First-principles data

Li2Tl2STe3 (space group C2)
functional: r2SCAN
Tl-site bond length averaged over the 4 nearest neighbours: 2.797 Å

TiCoPtCu (space group F-43m)
functional: MACE-MPA-0 (machine-learned potential)
volume: 13 Å^3/atom

CdHg2ZnTe4 (space group Cm)
functional: HSE06
volume: 34 Å^3/atom

HfPdAgAl (space group F-43m)
functional: PBEsol
single-crystal elastic constant C44: 54.62 GPa
Drude ħω_p (rms average over x, y and z): 4.271 eV
directionally averaged resistivity–mean free path product: 15.33 10⁻¹⁶ Ω m²
Poisson's ratio from the Hill-averaged bulk and shear moduli: 0.416

CdIn2SnO6 (space group R-3)
functional: r2SCAN
remark: without LO-TO splitting
highest Γ-point phonon frequency: 663 1/cm

LaAuPd2 (space group R3m)
functional: r2SCAN
E_form: -0.7 eV/atom

Tl2SBr3Cl3 (space group Fmm2)
functional: LDA
theoretical electronic band gap: 1.2 eV

MgAl2SeS2Te (space group P1)
functional: PBEsol
remark: doubtful
harmonic average of the effective mass of holes over crystal directions: 0.909 m₀

ScAl3N4 (space group Amm2), -1% biaxial strain in the (010) plane
functional: r2SCAN
E(ε) − E(0): 2.697 meV/atom
half-trace of the in-plane stress tensor (compression negative): -3.556 GPa

rock-salt scandium mononitride (space group Fm-3m), +3% biaxial strain parallel to (110)
functional: PET-OMat-S (machine-learned potential)
volume: 12 Å^3/atom
measured: unstrained ScN (Fm-3m): volume = 11.46 Å³/atom (diffraction)

HfSc3Pd2Au6 (space group I4mm)
functional: r2SCAN
electronic density of states near the Fermi level (within about 0.4 eV): 0.371 states/eV per atom
highest zone-center phonon frequency of the computed cell: 239.5 1/cm
mixing energy relative to Sc2PdAu3 and Hf2PdAu3 in the P4mm structure: -0.581 meV/atom

Y2Ni2In (space group Immm)
functional: PET-OMat-S (machine-learned potential)
volume: 20 Å^3/atom

Ga4BiSb3 (space group P-43m)
functional: PBEsol
speed of sound (longitudinal, polycrystalline): 3.793 km/s
vt (polycrystal): 2.166 km/s
ΘD (elastic): 232.4 K

Ti6Al3CN2 (space group C2/m)
functional: r2SCAN
Ti-site bond length averaged over the 3 nearest neighbours: 2.085 Å

Mg2CdIr9 (space group Imm2)
functional: mBEEF
electronic density of states near the Fermi level (within about 0.4 eV): 0.552 states/eV per atom
mixing energy relative to MgIr3 and CdIr3 in the Imm2 structure: -6.789 meV/atom

La3O4I (space group P4/mmm)
functional: SG4
volume: 20 Å^3/atom

1T-manganese diselenide, +1.5% biaxial strain parallel to (0001)
functional: r2SCAN+rVV10
volume: 21 Å^3/atom
measured: unstrained MnSe2 (Pa-3): volume = 22.02 Å³/atom (diffraction)

KRhSe2 (space group R3m)
functional: PBEsol+DMFT
theoretical electronic band gap: 1.2 eV

K3AgAu2Cl6 (space group C2/m)
functional: PBEsol
Voigt–Reuss–Hill shear modulus: 1.28 GPa
isotropic Young's modulus in the Voigt–Reuss–Hill (VRH) scheme: 3.68 GPa
highest zone-center phonon frequency of the computed cell: 349.4 1/cm
mixing energy relative to KAuCl2 and KAgCl2 in the C2/m structure: -0.870 meV/atom
Poisson's ratio from the Hill-averaged bulk and shear moduli: 0.441
speed of sound (longitudinal, polycrystalline): 1.983 km/s

ordered In0.5Ga0.5Bi (space group I-42d)
functional: PBEsol
minimum optical phonon frequency ω_min at the Γ point (imaginary modes negative): 22.60 1/cm

MoBr6 (space group P-31m)
functional: r2SCAN+D3(BJ)
theoretical electronic band gap: 0.4 eV

SrMg2InAl (space group I4mm)
functional: PBEsol
bulk modulus B: 40 GPa

EuMn2Bi2 (space group P-3m1)
functional: HSE06
remark: not the ground state
net spin moment: 3.4 μB/atom

BiBr3 (bismuth tribromide) (space group C2/m), +0.5% biaxial strain parallel to (001)
functional: r2SCAN+rVV10
E(ε) − E(0): 0.161 meV/atom
half-trace of the in-plane stress tensor (compression negative): 0.148 GPa

ZrZn2Ge (space group P4/mmm)
functional: PBEsol
remark: without LO-TO splitting
highest Γ-point phonon frequency: 247 1/cm

HfRe3S6Te2 (space group P3m1)
functional: r2SCAN+D3(BJ)
electronic density of states near the Fermi level (within about 0.4 eV): 0.670 states/eV per atom

V3S4Se2 (space group P3m1), on the lattice of Sn3S4Se2
functional: PBEsol+SOC
electronic density of states near the Fermi level (within about 0.2 eV): 1.196 states/eV per atom
highest spin moment of any atom: 1.366 μ_B
largest single-atom μ_orb (magnitude): 0.030 μ_B

Sr4As2N (space group I4/mmm)
functional: optB88-vdW
remark: doubtful: the average over energy may be far from the value at the Fermi level itself, and can even change the other way
electronic density of states near the Fermi level (within about 0.2 eV): 0.706 states/eV per atom

ReFeB2 (space group Amm2)
functional: MS-B86bl
E_form: -0.2 eV/atom

ordered ZnSnP1.5Sb0.5 (space group C2)
functional: r2SCAN+SOC
effective mass of electrons: 0.07 m₀

Na2ZrCl6 (sodium zirconium chloride) (space group I4/m)
functional: r2SCAN
volume: 28 Å^3/atom

ordered Al0.5Ga0.5P0.5Sb0.5 (space group Cc)
functional: PBEsol
remark: doubtful
εs: 14